Cs2LiLaI6 (space group Fm-3m) | WC | calculated direct gap E$_{g}$,dir: 2.975 eV
fluorite-type BaF$_{2}$ | GW (G₀W₀@PBE) | calculated direct gap E$_{g}$,dir: 9.604 eV; vs measured: smallest direct gap = 11.0 eV (far-UV reflectance)
BiGeSb$_{3}$Te$_{7}$ (space group P3m1) | HSE06@PBE (remark: doubtful: the step to a band edge, which was taken from another method's bands, may not hold here) | calculated direct gap E$_{g}$,dir: 0.327 eV
Ge$_{2}$P$_{2}$Te$_{5}$ (space group P-3m1) | LDA (VWN) | calculated direct gap E$_{g}$,dir: 0.274 eV
BrCl$_{2}$Cs$_{3}$IK (space group P4/mmm) | LDA | calculated direct gap E$_{g}$,dir: 3.913 eV
ordered Hg$_{0.25}$Zn$_{0.75}$Se (space group P3m1) | HSE06@PBE | calculated direct gap E$_{g}$,dir: 0.978 eV
demicheleite-(Cl) (BiSCl) (space group Pnma) | HSE06@PBE | calculated direct gap E$_{g}$,dir: 2.506 eV; vs measured: band gap = 1.89 eV (SbSI type)
TaNbO5 (space group P2/m), +2.4% biaxial strain in the (001) plane, other dimensions held | HSE06@PBE | calculated direct gap E$_{g}$,dir: 4.506 eV
BrFMg (space group P6$_{3}$/mmc) | WC | calculated direct gap E$_{g}$,dir: 3.916 eV
Mo3WS8 (space group Imm2), +2% biaxial strain in the (010) plane, other dimensions held | r2SCAN+rVV10 | calculated direct gap E$_{g}$,dir: 1.316 eV
Be$_{2}$BiI (space group P3m1) | RPBE+D3 (remark: doubtful: the gap is so narrow that the bands may be crossed or inverted) | calculated direct gap E$_{g}$,dir: 0.107 eV
geikielite (MgTiO3) (space group R-3) | PBEsol | calculated direct gap E$_{g}$,dir: 3.547 eV; vs measured: band gap = 3.7 eV (298 K)
CdCl$_{2}$ (space group R-3m), ε_[11-20] = +2%, uniaxial | HSE06@PBE | calculated direct gap E$_{g}$,dir: 4.830 eV; vs measured: unstrained CdCl2 (R-3m): band gap = 6.4 eV (single crystal, near-normal-incidence reflectance)
CdHgSSe (space group R3m) | HSE06 | calculated direct gap E$_{g}$,dir: 0.784 eV
Ge5Si7 (space group Cm) | HSE06 | calculated direct gap E$_{g}$,dir: 1.226 eV
Br$_{3}$CsSr (space group Pnma), (001) biaxial strain, ε = +2% | PBE0@PBE | calculated direct gap E$_{g}$,dir: 6.345 eV
O$_{6}$Si$_{2}$Sn (space group C2), +2% uniaxial deformation along [001], cell otherwise fixed | PBEsol | calculated direct gap E$_{g}$,dir: 3.460 eV
ordered In$_{1.5}$Al$_{0.5}$O$_{3}$ (space group R3), (0001) biaxial strain, ε = -0.8% | HSE06@PBE | calculated direct gap E$_{g}$,dir: 3.696 eV
AlAsO$_{3}$ (space group R3m), under 3 GPa pressure | GW (G₀W₀@PBE) | calculated direct gap E$_{g}$,dir: 6.296 eV
MgSSeZn (space group Pmm2) | WC | calculated direct gap E$_{g}$,dir: 1.822 eV
cubic AsB (space group F-43m) | GW (G₀W₀@LDA) | calculated direct gap E$_{g}$,dir: 4.156 eV; vs measured: smallest direct gap = 4.12 eV (zinc blende, 300 K, spectroscopic ellipsometry)
ZnHgBr4, sheet, +1.2% biaxial strain in its plane | LDA | calculated direct gap E$_{g}$,dir: 1.965 eV
hexagonal GeSb$_{4}$Te$_{7}$ (space group P-3m1) | rVV10 | calculated direct gap E$_{g}$,dir: 0.145 eV
ordered W$_{0.25}$Mo$_{0.75}$Te$_{2}$ (space group P-6m2) | HSEsol | calculated direct gap E$_{g}$,dir: 1.275 eV